With DFT-r2SCAN, we obtain for Co2FeAl in Fm-3m (-0.75% axial strain in the [111] direction) a N(E) within ~0.2 eV of E_F of 0.274 states/eV per atom, a mean magnitude of the group velocity on the Fermi surface of 6.123 10⁵ m/s, a spin polarisation near the Fermi level of 36.50 %, a largest atomic spin magnetic moment of 2.943 Bohr magnetons, a ΔE vs. the undeformed cell of 0.744 meV/atom and a uniaxial stress (tension positive) of -2.922 GPa. Measurements on CoFe0.5Al0.5 (Pm-3m) find an ordered moment of 2.68 μB (film, 10 nm, for Fe, 300 K, XMCD sum rules).

Calculations on LaYSn2 in Amm2 with WC yield a N(E) within ~0.2 eV of E_F of 0.717 states/eV per atom and a mean magnitude of the group velocity on the Fermi surface of 3.472 10⁵ m/s.

Calculations on YTiO in P4/nmm with DFT (LDA) yield a N(E) within ~0.2 eV of E_F of 0.957 states/eV per atom.

With MS-PBEl, we obtain for VW in Fd-3m (+0.75% biaxial strain in the (111) plane) a N(E) within ~0.2 eV of E_F of 0.910 states/eV per atom and a mean magnitude of the group velocity on the Fermi surface of 5.077 10⁵ m/s.

Calculations on NiSn in P63/mmc with optB88-vdW yield a N(E) within ~0.2 eV of E_F of 0.553 states/eV per atom and a mean magnitude of the group velocity on the Fermi surface of 6.807 10⁵ m/s.

With r2SCAN+rVV10, we obtain for In2Sb2S3Te3 in R-3m (lattice fixed to that of Bi2Sb2S3Te3) (remark: doubtful) a N(E) within ~0.2 eV of E_F of 0.291 states/eV per atom.

Calculations on Ni4BC in P4/mmm (lattice fixed to that of Ag4BC) with DFT-PBEsol yield a N(E) within ~0.2 eV of E_F of 0.559 states/eV per atom.

Calculations on Mg2CoPtCu4 in I4/mmm with DFT-HSE06 (remark: not the ground state) yield a N(E) within ~0.2 eV of E_F of 0.259 states/eV per atom, a spin polarisation near the Fermi level of 4.67 % and a largest atomic spin magnetic moment of 2.015 Bohr magnetons.